rhombohedral As₂CuK₄Rb (R3̄m, no. 166)
functional: HSE06
formation energy per atom: -0.40 eV atom⁻¹

tetragonal O₄SnTi (I4̄m2, no. 119)
functional: r2SCAN
cell volume per atom: 12.7 A^3/atom

rhombohedral IrRu₃Zr₂ (R3̄m, no. 166), -0.75% biaxial strain parallel to (0001)
functional: r2SCAN
strain perpendicular to the (0001) plane: 0.698 %

Zr2VS4Se2 (P3m1), at 6 GPa
functional: r2SCAN+D3(BJ)
relative volume change: -11.42 %

HgBe2Te3 (Imm2)
functional: SG4
cell volume per atom: 25.3 A^3/atom

CoN (F-43m), +1% biaxial strain in the (110) plane
functional: BLYP
density of states within about 0.2 eV of the Fermi energy: 0.790 states/eV per atom
avg. Fermi velocity vF: 4.633 10⁵ m/s
strain-induced change in total energy: 1.585 meV/atom
avg. in-plane stress (+ = tension): 2.626 GPa

V8Ga4BC3 (R3m), -0.8% biaxial strain in the (0001) plane
functional: r2SCAN
cell volume per atom: 11.8 A^3/atom

ZrV2SiC4 (P3m1)
functional: HSE06
density of states within about 0.2 eV of the Fermi energy: 0.318 states/eV per atom

ilmenite nickel titanate (R3̄, no. 148)
functional: r2SCAN
cell volume per atom: 10.0 A^3/atom
experimental value: volume = 10.08 Å³/atom (diffraction)

cubic CsMnO₂ (Fd3̄m, no. 227)
functional: MACE-MPA-0 (machine-learned potential)
cell volume per atom: 21.2 A^3/atom

rhombohedral As₃H₄MnNS₆ (R3, no. 146), +0.75% biaxial strain parallel to (0001)
functional: BLYP
maximum atom-resolved spin moment: 4.461 μB

Co₆Ta₇ mu phase, at a pressure of 6 GPa
functional: EAM (force field)
cell volume per atom: 14.1 A^3/atom

hexagonal Fe₆In₂SbSn (P6̄m2, no. 187), moments aligned ferromagnetically
functional: PBEsol
density of states within about 0.4 eV of the Fermi energy: 0.951 states/eV per atom
near-EF spin polarization: -43.25 %
maximum atom-resolved spin moment: 2.372 μB

trigonal Se₂SnTe₂Zr (P3̄m1, no. 164), in the ZrPtSe₂Te₂ lattice
functional: HSE06+D3(BJ)
density of states within about 0.2 eV of the Fermi energy: 0.161 states/eV per atom

orthorhombic LaPdZn (Pnma, no. 62), uniaxial strain ∥ [001]: +1%
functional: HSE12s
calculated energy band gap: 0.00 eV

tetragonal NiP₂U (P4/nmm, no. 129)
functional: PET-OMat-S (machine-learned potential)
bulk modulus B: 135 GPa

orthorhombic In₅Ru₆Sn (Cmmm, no. 65), -2% biaxial strain parallel to (001)
functional: MACE-MPA-0 (machine-learned potential)
cell volume per atom: 16.6 A^3/atom

orthorhombic carbon tetrafluoride (CF₄) (Cmc2₁, no. 36)
functional: HSE06+D3
cell volume per atom: 13.8 A^3/atom
experimental value: CF4 (C2/c): volume = 13.28 Å³/atom (diffraction)

orthorhombic NO₂ScSi (Imma, no. 74)
functional: r2SCAN
cell volume per atom: 8.9 A^3/atom

Cu2SrGeS4 (I-42m)
functional: HSE06
calculated minimum direct band gap: 2.111 eV

Zn3CuS4 (P-43m), +3% uniaxial strain along [111]
functional: r2SCAN+D4
calculated energy band gap: 0.00 eV

Sr3Sb2O4Te2 (R-3m)
functional: MACE-MPA-0+D3(BJ) (machine-learned potential)
remark: without LO-TO splitting
ω_max(Γ): 408 cm^-1

tetragonal BaGa₆Pd (P4/mmm, no. 123)
functional: PET-OMAD-S (machine-learned potential)
bulk modulus B: 64 GPa

Sr2Cu2ZnO2S2 (I4/mmm)
functional: HSE06
length of lattice vector a: 4.013 Å
lattice parameter c: 17.81 Å
crystallographic density Dx: 5.373 g/cm³
average nearest-neighbor distance ⟨dNN⟩: 2.323 Å
experimental value: a = 4.008, c = 17.72 Å (powder X-ray diffraction)